Calculated properties

Task: estimate the MACE-MPA-0 (machine-learned potential) result for HfNb₂TiO₈ (space group Cmm2) (ε_[001] = -1.5%, uniaxial).
Answer: volume 12.0 Å3/atom

Task: estimate the PBEsol result for rutile TiO₂ (space group P4₂/mnm) ((001) plane strained biaxially by +1.2%).
Answer: volume 10.5 Å3/atom
In experiments on unstrained TiO2 (P42/mnm), the volume is 10.39 Å³/atom (300 K, diffraction).

Q: What does PBEsol give for RbCuInN₂ (space group P4̄m2) (remark: doubtful: it includes the strain energy of another functional's geometry)?
A: The formation energy from the elements is 0.45 eV per atom.

Task: estimate the PBEsol result for Ga₂AlAsSb₂ (space group P3m1) ((0001) plane strained biaxially by +1%).
Answer: minimum optical phonon frequency ω_min at the Γ point (imaginary modes negative) 41.02 1/cm

Q: What does PBEsol give for TiNbCo₄ (space group Pmma) ((010) plane strained biaxially by +2.4%) (remark: doubtful)?
A: The total magnetic moment per atom is 0.32 μB/atom.

Q: What does SevenNet-l3i5 (machine-learned potential) give for Sc2GaN3 (space group P3m1)?
A: The formation energy from the elements is -1.24 eV per atom.

Task: estimate the r2SCAN result for rock-salt ZrN (space group Fm-3m).
Answer: B_0 264 GPa
When it is measured, the bulk modulus is 249 GPa (cubic rocksalt).

Task: estimate the PBE result for Ag5CuSn2 (space group Pm) (-1.2% uniaxial strain along [001]).
Answer: longest center-to-vertex distance in the Ag coordination polyhedron 3.091 Å and average strain perpendicular to the loading direction 0.435 %

Task: estimate the PBEsol result for AuBe5-type ZrNi₅ (space group F4̄3m).
Answer: total magnetic moment per atom 0.05 μB/atom

Q: What does PBEsol give for NaAgTa₂O₆ (space group R3)?
A: The m_h* (harmonic average over directions) is 1.995 m₀.

Task: estimate the PBEsol result for Co₃Pt₂Pd (space group P4/mmm) (ε_[110] = +1.6%, uniaxial).
Answer: lattice parameter a 2.662 Å, c-axis length 10.92 Å, calculated density 14.45 g/cm^3, mean nearest-neighbour (NN) spacing 2.601 Å, smallest first-neighbour distance of cobalt 2.599 Å and longest center-to-vertex distance in the Co coordination polyhedron 2.662 Å

Task: estimate the PBE result for TaNb₂CN₂ (space group Immm).
Answer: average DOS within approximately ±0.2 eV of the Fermi level 0.438 states/eV per atom

Q: What does HSE06 give for CuAu-ordered AlGaAs2 (space group P-4m2) (-1.5% biaxial strain in the (110) plane)?
A: The computed E_g^dir is 1.739 eV.

Task: estimate the revPBE+D3(BJ) result for MgCu₂O₄ (space group I4₁/a).
Answer: average electron effective mass 2.43 m₀

Q: What does PBE give for Li₂AgAl₃O₆ (space group C2/m) ((001) plane strained biaxially by -2.4%)?
A: The average electron effective mass is 0.47 m₀.

Q: What does PBEsol give for BiSb (space group F-43m)?
A: The formation energy from the elements is 0.32 eV per atom.

Q: What does PBEsol give for Al₂AsSb (space group P4̄m2)?
A: The stiffness matrix element C13 is 46.63 GPa, the stiffness matrix element C33 is 92.38 GPa and the stiffness matrix element C44 is 42.46 GPa.

Task: estimate the PBE result for ScAlNb2O8 (space group Cm).
Answer: average electron effective mass 1.17 m₀

Task: estimate the MACE-MPA-0 (machine-learned potential) result for GaCu₃ (space group Pm3̄m).
Answer: minimum optical phonon frequency ω_min at the Γ point (imaginary modes negative) 139.5 1/cm

Task: estimate the PBEsol result for InAlCO (space group P3m1) (ε_biax = +2.4% in the (0001) plane, all other strains zero).
Answer: energy relative to the unstrained structure 13.88 meV per atom, average of the two in-plane principal stresses (tension taken as positive) 6.682 GPa and ⟨v_F⟩ 2.595 10⁵ m/s

Q: What does r2SCAN+D3(BJ) give for Hf₃SnO₈ (space group Immm)?
A: The volume is 12.4 Å3/atom.

Task: estimate the PBE result for SbSn₂ (space group P2) (remark: doubtful).
Answer: average DOS within approximately ±0.4 eV of the Fermi level 0.501 states/eV per atom

Task: estimate the MEAM (force field) result for L10 FePt (space group P4/mmm) (+0.5% biaxial strain in the (001) plane).
Answer: volume 13.4 Å3/atom
In the lab, unstrained FePt (P4/mmm) shows a volume of 13.80 Å³/atom (diffraction).

Task: estimate the PBE result for Nb (space group Im3̄m).
Answer: volume 18.0 Å3/atom
As measured, it has a volume of 17.98 Å³/atom (diffraction).

Q: What does PW91 give for RuCoAl₂ (space group Fm3̄m)?
A: The average DOS within approximately ±0.2 eV of the Fermi level is 0.509 states/eV per atom and the ⟨v_F⟩ is 4.714 10⁵ m/s.

Task: estimate the r2SCAN result for Ni₃Pd (space group Fm3̄m).
Answer: average DOS within approximately ±0.2 eV of the Fermi level 1.023 states/eV per atom, ⟨v_F⟩ 3.499 10⁵ m/s, spin polarization near the Fermi level -74.62 % and largest atomic spin magnetic moment 0.791 μB

Task: estimate the PBE result for Fe₂CoNi₅ (space group Pmmm).
Answer: average DOS within approximately ±0.2 eV of the Fermi level 0.644 states/eV per atom, spin polarization near the Fermi level -54.21 % and largest atomic spin magnetic moment 2.780 μB

Task: estimate the PBE result for HfSiGe₂ (space group Pm).
Answer: avg. NN distance at the Hf site (4 neighbors) 2.774 Å

Q: What does PBE give for LiBr (space group P63/mmc)?
A: The minimum optical phonon frequency ω_min at the Γ point (imaginary modes negative) is 70.09 1/cm and the mean electronic dielectric constant ε_∞ is 3.439.
In experiments on LiBr (Fm-3m), the electronic permittivity is 3.2 (square of refractive index).

Q: What does r2SCAN give for Ge₉Si (space group I4̄m2) ((001) plane strained biaxially by -1.2%)?
A: The lattice parameter a is 3.951 Å, the c-axis length is 28.38 Å, the calculated density is 5.111 g/cm^3, the mean nearest-neighbour (NN) spacing is 2.428 Å, the smallest first-neighbour distance of silicon is 2.404 Å and the longest center-to-vertex distance in the Si coordination polyhedron is 2.404 Å.

Task: estimate the PBEsol result for ZnSe (space group P6₃mc) (lattice fixed to that of ZnS) (remark: without LO-TO splitting).
Answer: highest-frequency Γ mode without LO–TO splitting 278 1/cm
Experiment gives unstrained ZnSe (zinc blende, F-43m) a highest zone-centre phonon of 205 cm⁻¹ (powder, 300 K, Raman scattering).

Task: estimate the PET-OMat-S (machine-learned potential) result for PbHfO₃ (space group P4mm) (ε_[001] = +0.8%, uniaxial).
Answer: volume 14.6 Å3/atom
Experiment gives unstrained PbHfO3 (Pbam) a volume of 14.12 Å³/atom (diffraction).